DFT results

We ran DFT (PBEsol) on CdS [P6_3/mmc] (remark: without LO-TO splitting) and found that its highest Γ-point phonon frequency is 264 cm^-1. Experimentally, CdS (F-43m) has a highest zone-centre phonon of 246 cm⁻¹ (film, 4.1 nm, 100 K, in situ resonant Raman).

We ran PET-MAD-S 1.6 (machine-learned potential) on ordered Si0.5Ge0.5 [P3m1] (1 GPa) (remark: without LO-TO splitting) and found that its highest Γ-point phonon frequency is 492 cm^-1. In experiments on Si0.5Ge0.5 (diamond-type random alloy, Fd-3m), the highest zone-centre phonon is 490 cm⁻¹ (film, 300 K, Raman scattering).

When Hf2N3Nb [Cmcm] is calculated with DFT (PBEsol), the E_form is -1.7 eV per atom.

When NaCrSe2 [R-3m] (+1.5% shear strain between [0001] and [1-100]) is calculated with SCAN, the calculated energy gap is 1.3 eV.